compound & space group & system & functional & remark & result & measured \\
\hline
ordered Sn$_{1.5}$Ge$_{1.5}$N$_{4}$ & R$\bar{3}$m & - & r2SCAN+D3(BJ)-ATM & - & shear modulus (VRH average) 143.1 GPa; E$_{VRH}$ 350.9 GPa; C$_{11}$ 419.4 GPa; C$_{12}$ 115.3 GPa; C$_{13}$ 96.61 GPa & - \\
O5 Pd1 Se2 & C2/c & - & HSE06@PBE & - & calculated VBM–CBM gap 2.55 eV & - \\
ordered GaP$_{0.25}$As$_{0.75}$ & Cm & - & HSE06 & - & calculated VBM–CBM gap 1.58 eV & GaP0.25As0.75 (alloy, F-43m): band gap 1.72 eV (film, photoluminescence) \\
C1 Hf1 N1 Ti1 & R3m & +1% uniaxial strain along [11-20], other dimensions held & rSCAN & - & D(E) averaged from about 0.2 eV below to about 0.2 eV above E$_{F}$ 0.301 states/eV per atom; average electron speed at the Fermi level 6.598 10⁵ m/s & - \\
C4 Ge2 Hf1 Si5 & Pmm2 & - & GGA-PBEsol & doubtful: the average over energy may be far from the value at the Fermi level itself, and can even change the other way & D(E) averaged from about 0.4 eV below to about 0.4 eV above E$_{F}$ 0.185 states/eV per atom & - \\
SnGeO3 & C2/m & +1.5% biaxial strain in the (001) plane & vdW-DF-cx & - & electron effective mass 0.47 m_0 & - \\
Au1 Fe1 O1 S1 & R3m & - & rev-vdW-DF2 & - & unit-cell parameter a 2.865 Å; unit-cell parameter c 24.88 Å; theoretical density 8.476 g/cm3; avg. NN distance r$_{NN}$ 2.237 Å; shortest Fe–neighbor distance in the first coordination shell 1.924 Å; distance from iron to the furthest atom in its first coordination sphere 1.924 Å & - \\
Mo7 N8 Nb1 & P3m1 & -3% uniaxial strain along [0001], other dimensions held & GGA-PBE & - & avg. NN distance r$_{NN}$ 2.140 Å; shortest Mo–neighbor distance in the first coordination shell 2.134 Å; distance from molybdenum to the furthest atom in its first coordination sphere 2.187 Å & - \\